When tetragonal MgAt2 [I-42d] is calculated with r2SCAN meta-GGA, the formation energy is -1.2 eV/atom. When orthorhombic PdY [Cmcm] is calculated with PET-MAD-S 1.6 (machine-learned potential), the formation energy is -0.9 eV/atom. Experimentally, PdY (phase not stated) has a formation enthalpy of -190 kJ/mol (298 K, high temperature calorimetry). We ran r2SCAN+rVV10 on monoclinic CrMo6Ta [C2/m] (ordered variant in Cmmm) and found that its calculated band gap is 0.0 eV. We ran HSE06 hybrid DFT on monoclinic Rh3IrMo8Nb4 [Cm] (biaxial ε_∥ = +1.5%, (001) plane) and found that its density of states within about 0.4 eV of the Fermi level is 0.746 states/eV per atom, its energy relative to the unstrained cell is 11.71 meV/atom and its mean in-plane stress, positive in tension is 7.742 GPa. When orthorhombic AuAgNa8Br6 [Immm] is calculated with PET-OMAD-S (machine-learned potential), the volume is 27 Å³/atom. We ran OFR2 on CuGeAsSe [R3m] (remark: doubtful: it includes the strain energy of another functional's geometry) and found that its formation energy is -0.2 eV/atom. We ran SevenNet-l3i5 (machine-learned potential) on orthorhombic Al4ScY [Pmma] and found that its formation energy is -0.5 eV/atom. We ran r2SCAN meta-GGA on rhombohedral YGdP2 [R-3m] (biaxial ε_∥ = +1.2%, (0001) plane) and found that its density of states within about 0.2 eV of the Fermi level is 0.076 states/eV per atom, its spin polarisation near the Fermi level is 31.79 % and its largest spin moment on one atom is 6.790 μB. When Cu2InAlS2Se2 [P1] (at 3 GPa) is calculated with HSE06 hybrid DFT, the mean electron effective mass is 0.18 m_e. When orthorhombic YGe3 [Cmcm] (under 2 GPa) is calculated with HSE06 hybrid DFT, the volume is 20 Å³/atom. We ran HSE06 hybrid DFT on tetragonal ReCs3O4 [I-42m] and found that its calculated smallest direct gap is 3.240 eV and its hole mass (harmonic mean over directions) is 4.209 m_e. When tetragonal germanium diselenide [I-42d] (biaxial ε_∥ = +2.4%, (001) plane) is calculated with DD-r2SCANH, the calculated smallest direct gap is 3.186 eV. Experiment gives unstrained GeSe2 (P21/c) a band gap of 2.5 eV (crystalline). We ran EAM (force field) on hexagonal Au5Pt [P-62m] (uniaxial [1-100] strain of -3%) and found that its volume is 17 Å³/atom. We ran r2SCAN+SOC on hexagonal AgK2 [P6/mmm] and found that its volume is 38 Å³/atom. When monoclinic W6Mo [C2/m] (under 6 GPa) is calculated with WC, the volume is 15 Å³/atom. We ran MACE-MPA-0 (machine-learned potential) on rhombohedral GeSi12C [R3m] (biaxial ε_∥ = +1%, (0001) plane) and found that its volume is 20 Å³/atom. When Na2Nb2Se3S [P3m1] is calculated with DFT-LDA, the formation energy is -1.2 eV/atom. We ran DFT (PBEsol) on Hf4Ni7Ge6 [Im-3m] (at 2.5 GPa) and found that its density of states within about 0.4 eV of the Fermi level is 0.731 states/eV per atom. We ran r2SCAN meta-GGA on Bi2InS4I [C2/m] and found that its volume is 28 Å³/atom. We ran optB88-vdW on In2AlN2Sb [P-3m1] and found that its volume is 16 Å³/atom. When tetragonal Ni2LaO4 [I4_1/a] is calculated with r2SCAN meta-GGA, the lattice constant a is 5.794 Å, the lattice constant c is 9.688 Å, the density is 6.540 g/cm³ and the mean distance to the nearest neighbour is 1.950 Å. When orthorhombic FeScC2 [Amm2] (biaxial ε_∥ = -0.8%, (001) plane) is calculated with DFT-LDA, the net magnetic moment is 0.2 μB/atom. We ran HSE06 hybrid DFT on BaSrFeSbO6 [F-43m] and found that its net magnetic moment is 0.5 μB/atom. When B2 strontium sulphide is calculated with DFT (PBEsol), the volume is 23 Å³/atom. As measured, SrS (Fm-3m) has a volume of 27.27 Å³/atom (diffraction). We ran r2SCAN meta-GGA on trigonal CaBSbO5 [P3_121] and found that its formation energy is -2.3 eV/atom. When orthorhombic Cu3AsSe4 [Pmm2] is calculated with HSE06 hybrid DFT (remark: doubtful: it includes the strain energy of another functional's geometry), the energy relative to the I-42m order is 98.52 meV/atom. We ran r2SCAN meta-GGA on orthorhombic RuTiZr4N6 [Amm2] and found that its volume is 12 Å³/atom. When tetragonal SnScBa2O6 [P4/mmm] (ordered P4/mmm structure with 33% unlike-atom pairs) is calculated with r2SCAN meta-GGA, the density of states within about 0.4 eV of the Fermi level is 0.717 states/eV per atom and the energy relative to the Fm-3m order is 19.85 meV/atom. When monoclinic VTa2TiS8 [P2/m] is calculated with r2SCAN+D3(BJ), the density is 5.202 g/cm³, the mean distance to the nearest neighbour is 2.424 Å, the lattice constant a is 5.860 Å, the lattice constant b is 3.371 Å, the lattice constant c is 11.59 Å and the β of the conventional cell is 90.09 °. When monoclinic MoNb [C2/m] is calculated with r2SCAN+SOC, the calculated band gap is 0.0 eV. When ZrIr2SiGe [I4mm] (-3% uniaxial strain along [001]) is calculated with r2SCAN meta-GGA, the calculated band gap is 0.0 eV. When rhombohedral Al4HgAs4S [R3m] is calculated with DFT (PBEsol), the calculated smallest direct gap is 1.124 eV.